First-principles data

Compound	Space group	System	measured	Theory	Remark	Result
ScTaSb₂Cl₂	No. 10	pressurized to 2 GPa	-	PBE+D3(BJ)	-	longest Cl bond length in the first coordination shell 2.545 Å; volumetric strain -4.424 %
Mg3NiO4	Pm-3m	-	-	LDA	not the ground state	C44 128.8 GPa; Poisson's ratio from the Hill-averaged bulk and shear moduli 0.219; longitudinal acoustic velocity (polycrystalline average) 8.926 km s⁻¹; S-wave velocity of the polycrystalline material 5.353 km s⁻¹; Debye temperature from elastic wave velocities 852.6 K
MgZn2-type HfAl₂	-	(0001)-plane biaxial strain: +1%	-	MACE-MPA-0 (machine-learned potential)	-	cell volume per atom 17.6 Å³ per atom
Cd₁₀SSe₈Te	No. 8	-	-	HSE06@PBE	-	calculated band gap 1.14 eV
Sc₂InGaO₆	No. 146	-	-	r2SCAN	-	cell volume per atom 11.4 Å³ per atom
W₃Mo₅	No. 35	under uniaxial strain of +3.6% in the [100] direction	-	r2SCAN	-	cell parameter a 3.274 Å; b-axis lattice constant 4.435 Å; unit-cell parameter c 17.71 Å; calculated density 13.32 g cm⁻³; mean distance to the closest neighbouring atom 2.752 Å; shortest W–neighbor distance in the first coordination shell 2.752 Å
Cu2InAlS4	P-3m1	-	-	PBE	-	harmonic mean of the directional hole effective masses 0.770 mₑ
ScGe₂SbTe₅	No. 156	(0001)-plane biaxial strain: -1.5%	-	rev-vdW-DF2	-	CBM effective mass 0.56 mₑ
VNbO₄	No. 65	-	-	LDA	doubtful: it includes the strain energy of another functional's geometry	formation energy -2.93 eV/atom
MgSiN₂	No. 160	-	-	LDA	-	lowest ω_opt(Γ) (< 0 if imaginary) 202.4 cm^-1
PtAl2	I4/mcm	-	PtAl2 (Fm-3m): formation enthalpy -252 kJ/mol (quoted from the de Boer and Pretorius compilations)	PET-OMat-S (machine-learned potential)	-	formation energy -0.71 eV/atom
SrAl₄	No. 139	under uniaxial strain of -3% in the [001] direction	-	PBE	-	D(E) averaged from about 0.2 eV below to about 0.2 eV above E_F 0.265 states/eV per atom; E_strain 7.041 meV per atom; applied uniaxial stress (σ > 0 for tension) -3.308 GPa
Sr₂TiTaO₆	No. 123	-	-	PBEsol	-	cell parameter a 3.967 Å; unit-cell parameter c 7.938 Å; calculated density 6.646 g cm⁻³; mean distance to the closest neighbouring atom 2.126 Å; shortest Ta–neighbor distance in the first coordination shell 1.984 Å; longest Ta bond length in the first coordination shell 1.986 Å
Sb₂CO₅	No. 44	pressurized to 1.5 GPa	-	PBE+D3(BJ)	-	cell volume per atom 12.8 Å³ per atom
TaN	No. 189	(101̄0)-plane biaxial strain: +1.5%	unstrained TaN (P-62m): volume 11.34 Å³/atom (diffraction)	PBE	-	cell volume per atom 11.8 Å³ per atom
Au₆CdZrSe₆	No. 146	pressurized to 6 GPa	-	PBEsol	-	cell volume per atom 19.9 Å³ per atom